{"formula": "HfW3Al2C2", "sg": "P3m1", "xc": "PBE", "electronic DOS in a window of about ±0.4 eV centered on the Fermi energy [states/eV per atom]": 0.428}
{"formula": "monoclinic ZrAl₃ (zirconium trialuminide)", "sg": "C2/m", "case": "Ge incorporated on the Al sublattice (site 2 of 3), 1 in 24", "xc": "PBEsol", "electronic DOS in a window of about ±0.4 eV centered on the Fermi energy [states/eV per atom]": 0.280}
{"formula": "TiSnS4", "sg": "C2/m", "xc": "LDA", "electronic DOS in a window of about ±0.4 eV centered on the Fermi energy [states/eV per atom]": 0.239}
{"formula": "cubic Au (gold)", "sg": "Fm-3m", "xc": "RPBE", "electronic DOS in a window of about ±0.4 eV centered on the Fermi energy [states/eV per atom]": 0.326, "Hill-averaged shear modulus GH [GPa]": 22.88, "modulus of elasticity (Hill average) [GPa]": 64.58, "c11 [GPa]": 137.2, "c12 [GPa]": 113.8, "c44 [GPa]": 35.78, "observed": "shear modulus 27.5 GPa, Young's modulus 77 GPa (298 K, commercially pure), C11 186 GPa (single crystal, 298 K, adiabatic), C12 157 GPa (single crystal, 298 K, adiabatic), C44 41.5 GPa (fcc, single crystal, 298 K, adiabatic)"}
{"formula": "rhombohedral ordered Hf₀.₂Zr₀.₈N", "sg": "R-3m", "xc": "LAK", "electronic DOS in a window of about ±0.4 eV centered on the Fermi energy [states/eV per atom]": 0.321}
{"formula": "rhombohedral Zr₃HfCN₃", "sg": "R3m", "case": "Sc incorporated on the Zr sublattice (site 2 of 3), 1 in 12", "xc": "PBE", "electronic DOS in a window of about ±0.4 eV centered on the Fermi energy [states/eV per atom]": 0.288}
{"formula": "monoclinic PbSi₂Ge₃", "sg": "Cm", "case": "Al incorporated on the Si sublattice (site 2 of 4), 25% Al", "xc": "r2SCAN", "electronic DOS in a window of about ±0.4 eV centered on the Fermi energy [states/eV per atom]": 0.174}
{"formula": "tetragonal AgAl", "sg": "P4/mmm", "case": "neutral Ag-on-Al antisite defect (next to 12 Al), 24-atom cell", "xc": "PBE", "remark": "doubtful", "electronic DOS in a window of about ±0.4 eV centered on the Fermi energy [states/eV per atom]": 0.318}
{"formula": "monoclinic Al₆MoTi", "sg": "C2/m", "case": "neutral N at an interstitial site, 24-atom cell", "xc": "PBEsol", "electronic DOS in a window of about ±0.4 eV centered on the Fermi energy [states/eV per atom]": 0.365}
{"formula": "TeS3", "sg": "Im-3m", "case": "P substituting for Te, 1 in 8", "xc": "PBE", "electronic DOS in a window of about ±0.4 eV centered on the Fermi energy [states/eV per atom]": 0.554}
{"formula": "tetragonal Al₄ZnNi", "sg": "I422", "case": "Ga incorporated on the Zn sublattice, 1 in 4", "xc": "PBEsol", "electronic DOS in a window of about ±0.4 eV centered on the Fermi energy [states/eV per atom]": 0.359}
{"formula": "rhombohedral NiCo₃GeSi₃", "sg": "R3", "xc": "SCAN", "electronic DOS in a window of about ±0.4 eV centered on the Fermi energy [states/eV per atom]": 0.338}
{"formula": "hexagonal CuSrP", "sg": "P6₃/mmc", "case": "Ge incorporated on the P sublattice, 1 in 8", "xc": "r2SCAN", "electronic DOS in a window of about ±0.4 eV centered on the Fermi energy [states/eV per atom]": 0.136}
{"formula": "BaHg", "sg": "Pm-3m", "xc": "PBE", "electronic DOS in a window of about ±0.4 eV centered on the Fermi energy [states/eV per atom]": 0.791}
{"formula": "cubic Au₇Ag", "sg": "Fm-3m", "case": "neutral Au vacancy (next to 2 Ag and 10 Au), 32-atom cell", "xc": "PBE", "electronic DOS in a window of about ±0.4 eV centered on the Fermi energy [states/eV per atom]": 0.281}
{"formula": "HfZr3Au6In6", "sg": "I-42m", "case": "Sn substituting for In (next to 4 Au, 2 Hf, 4 In and 2 Zr), 16.7% Sn", "xc": "PBE", "electronic DOS in a window of about ±0.4 eV centered on the Fermi energy [states/eV per atom]": 0.578}
{"formula": "orthorhombic Ga₂Pt₂TaSc", "sg": "Pmc2₁", "xc": "vdW-DF-cx", "electronic DOS in a window of about ±0.4 eV centered on the Fermi energy [states/eV per atom]": 0.630}
{"formula": "Hf2ZrCN2", "sg": "Pm", "xc": "PW91", "electronic DOS in a window of about ±0.4 eV centered on the Fermi energy [states/eV per atom]": 0.271}
{"formula": "TiPt2S2Se4", "sg": "P3m1", "case": "As substituting for Se (site 4 of 4), 25% As", "xc": "optB88-vdW", "electronic DOS in a window of about ±0.4 eV centered on the Fermi energy [states/eV per atom]": 0.450}
{"formula": "Fe3N", "sg": "P6322", "xc": "TPSS", "electronic DOS in a window of about ±0.4 eV centered on the Fermi energy [states/eV per atom]": 0.794, "spin polarization P close to the Fermi level [%]": -46.39, "largest local spin magnetic moment μ_spin [μ_B]": 2.123, "observed": "ordered moment 2 μB (powder, for Fe, SQUID magnetometry)"}
{"formula": "V2Si3C5", "sg": "P3m1", "case": "neutral C-on-Si antisite (site 2 of 3), 40-atom cell", "xc": "LDA", "electronic DOS in a window of about ±0.4 eV centered on the Fermi energy [states/eV per atom]": 0.400, "cell spin magnetic moment [μ_B]": 0.000, "largest local spin magnetic moment μ_spin [μ_B]": 0.000}
{"formula": "hexagonal MoN (molybdenum mononitride)", "sg": "P6₃/mmc", "case": "O incorporated on the N sublattice, 25% O", "xc": "PBEsol", "electronic DOS in a window of about ±0.4 eV centered on the Fermi energy [states/eV per atom]": 0.567}
{"formula": "ZrTi2N3", "sg": "P-3m1", "case": "Bi substituting for Zr, 1 in 4", "xc": "PBEsol", "electronic DOS in a window of about ±0.4 eV centered on the Fermi energy [states/eV per atom]": 0.368}
{"formula": "antifluorite magnesium stannide", "case": "neutral Mg vacancy, 24-atom cell", "xc": "PBE", "electronic DOS in a window of about ±0.4 eV centered on the Fermi energy [states/eV per atom]": 0.255}
{"formula": "Sn2Si4C5Ge", "sg": "P3m1", "xc": "PBE", "electronic DOS in a window of about ±0.4 eV centered on the Fermi energy [states/eV per atom]": 0.118}
{"formula": "Ge3C", "sg": "P-4m2", "xc": "PBEsol", "electronic DOS in a window of about ±0.4 eV centered on the Fermi energy [states/eV per atom]": 0.109}
{"formula": "cubic CoFe₂O₄ (cobalt ferrite)", "sg": "Fd-3m", "xc": "PBE", "electronic DOS in a window of about ±0.4 eV centered on the Fermi energy [states/eV per atom]": 0.758, "spin polarization P close to the Fermi level [%]": -95.34, "largest local spin magnetic moment μ_spin [μ_B]": 2.259}
{"formula": "trigonal TaSiC₂", "sg": "P3m1", "case": "Sc incorporated on the Ta sublattice (site 1 of 4), 1 in 12", "xc": "PBE", "remark": "doubtful: the average over energy may be far from the value at the Fermi level itself, and can even change the other way", "electronic DOS in a window of about ±0.4 eV centered on the Fermi energy [states/eV per atom]": 0.227}
{"formula": "AgSnSe2", "sg": "R-3m", "case": "neutral Ag-on-Sn antisite, 28-atom cell", "xc": "PBE", "electronic DOS in a window of about ±0.4 eV centered on the Fermi energy [states/eV per atom]": 0.372}
{"formula": "monoclinic GaAl₂In₃As₃Sb₃", "sg": "Cm", "xc": "PBE", "electronic DOS in a window of about ±0.4 eV centered on the Fermi energy [states/eV per atom]": 0.098}
{"formula": "MgCo6Ge6", "sg": "P6/mmm", "xc": "r2SCAN", "electronic DOS in a window of about ±0.4 eV centered on the Fermi energy [states/eV per atom]": 0.438}
{"formula": "TaWMo2S8", "sg": "Pmm2", "case": "neutral W-on-S antisite (next to 1 Mo and 2 W), 24-atom cell", "xc": "GFN1-xTB (tight binding)", "remark": "doubtful: it relaxed to a cell whose proportions differ from the given one's by over 8%", "electronic DOS in a window of about ±0.4 eV centered on the Fermi energy [states/eV per atom]": 0.280}